{"compound": "CsPbBr3", "space_group": "I4/mcm", "system": "(110) in-plane biaxial strain of +1.6%", "method": "DFT-LDA", "volume [Å³/atom]": 37.7, "experiment": "unstrained CsPbBr3 (Pnma): volume 39.83 Å³/atom (diffraction)"}
{"compound": "CuAu-ordered GaAlAs2", "space_group": "P-4m2", "system": "-0.75% biaxial strain in the (100) plane", "method": "PET-OMat-S (machine-learned potential)", "mean lattice thermal conductivity at 300 K [W/(m K)]": 34.94, "lattice thermal conductivity across the c axis at 300 K [W/(m K)]": 35.86, "lattice thermal conductivity along the c axis at 300 K [W/(m K)]": 33.10, "mean lattice thermal conductivity at 300 K with a single isotope of each element [W/(m K)]": 35.45, "experiment": "unstrained Al0.5Ga0.5As (alloy, F-43m): thermal conductivity 11 W/(m K) (alloy)"}
{"compound": "TiGeN2O", "space_group": "Cc", "method": "PBEsol+U", "volume [Å³/atom]": 15.6}
{"compound": "Rb5KSOTe", "space_group": "P4mm", "method": "GGA-PBEsol", "remark": "doubtful", "static dielectric constant": 10.7}
{"compound": "LaPdGaZn", "space_group": "R3m", "method": "optB88-vdW", "formation energy [eV/atom]": -0.61}
{"compound": "SnTe", "space_group": "Pnma", "method": "r²SCAN", "remark": "without LO-TO splitting", "highest zone-center phonon [cm-1]": 145}
{"compound": "CdHg4SeTe4", "space_group": "R3m", "system": "+4.5% biaxial strain in the (11-20) plane, other dimensions held", "method": "Stillinger-Weber (force field)", "lowest optical phonon at the zone centre (negative if imaginary) [cm⁻¹]": 23.19}
{"compound": "ScNi3B2", "space_group": "P6/mmm", "method": "HISS", "volume [Å³/atom]": 10.2}